Calculated properties

Compound, Symmetry, Case, lab value, Method, Remark, Calculated minimum direct band gap [eV]
Pb2ZrSnO6, Fm-3m, -, -, LDA, -, 2.344
Bi2Se3, -, ultrathin sheet, -, r²SCAN, -, 1.556
K2As2SnS6, P-3, -0.75% uniaxial strain along [11-20], -, HSE03, -, 2.320
monoclinic WO3, #14, under biaxial strain of +2% in the (001) plane, "unstrained WO3 (P21/c): smallest direct gap = 3.5 eV (direct optical gap, photoelectrochemical)", WC, -, 1.253
hexagonal CdSnS2, #187, -, -, r2SCAN+rVV10, -, 0.688
Pb3Ge5S3Se5, -, ultrathin sheet, -, PBE, -, 1.102
tetragonal PbCaHf2O6, #121, -, -, WC, -, 3.330
CdI2-type ZrSe2, -, using the SnSe2 cell parameters, unstrained ZrSe2 (P-3m1): smallest direct gap = 1.61 eV, PBEsol, doubtful: the gap is so narrow that the bands may be crossed or inverted, 0.763